Simulation summary

ZnAgAsO4 [#82] was studied in PBEsol (remark: without LO-TO splitting), where its highest Γ-point phonon frequency equals 788 cm⁻¹.

InAl3AsSb3 [Cm] (+3% biaxial strain in the (001) plane, other dimensions held) was studied in PBEsol (remark: doubtful: the gap is so narrow that the bands may be crossed or inverted), where its theoretical VBM–CBM gap equals 0.10 eV.

Within PET-OMat-S (machine-learned potential), YPdAs (yttrium palladium arsenide) [#187] is found to have an average volume per atom of 20.4 Å^3/atom.

Sc2RuIn intermetallic [#123] (at 1.5 GPa) was studied in MS2, where its average volume per atom equals 18.9 Å^3/atom. Experiment gives Sc2RuIn (P4/mmm) at ambient pressure a volume of 19.23 Å³/atom (293 K, diffraction).